palladium monoselenide (P4_2/m), +3% (001) biaxial strain by rSCAN (remark: doubtful: so small a gap may close between the k-points) => calculated band gap 0.06 eV; vs lab value: unstrained PdSe (P42/m): band gap = 0.2 eV (thermal gap)
InGaPAs (R3m) by GGA-PBEsol (remark: without LO-TO splitting) => top optical phonon 339 cm-1
YMn2Ge2C (P4/mmm), keeping the LaMn2Ge2C lattice by GGA-PBE => net moment 0.29 μB/atom
ScCu2InO4 (P-3m1), uniaxially strained by +2% along [1-100], zero transverse strain by GLLB-SC => calculated smallest direct gap 2.453 eV
CdZnSSe (P3m1), +3% (11-20) biaxial strain, out-of-plane dimension fixed by HSE06@PBE => calculated smallest direct gap 1.357 eV; vs lab value: Cd0.5Zn0.5S0.5Se0.5 (wurtzite, P63mc): band gap = 2.43 eV (film, 300 K, optical transmission)
Sr2Pd2NiBi4 (I4/mmm) by GGA-PBE => energy of formation -0.52 eV/atom
cubic perovskite cesium triiodogermanate by r2SCAN meta-GGA => density 4.673 g/cm³, mean distance to the nearest neighbour 3.210 Å, lattice constant a 5.928 Å, mean distance from the I site to its 2 nearest neighbours 2.964 Å; vs lab value: a = 6.05 Å (cubic perovskite, 573 K)
In7AlP2As6 (Pm), at 6 GPa by PET-OMat-S (machine-learned potential) => volume 25.5 Å³/atom
CdSn3Zn2O6 (P4mm) by MACE-MPA-0 (machine-learned potential) (remark: doubtful: it includes the strain energy of another functional's geometry) => energy of formation -1.20 eV/atom
CuAlGeSe4 (I-4), +2% (100) biaxial strain, out-of-plane dimension fixed by GGA-PBEsol => hole mass (harmonic mean over directions) 0.282 m_e, energy relative to the unstrained cell 5.157 meV/atom, mean in-plane stress, positive in tension 1.802 GPa
Ni2CuAl (P3m1) by PET-OMat-S (machine-learned potential) => volume 11.6 Å³/atom
caesium silver antimony bromide double perovskite by HSE06@PBE => calculated band gap 1.61 eV; vs lab value: band gap = 1.64 eV (double perovskite, indirect)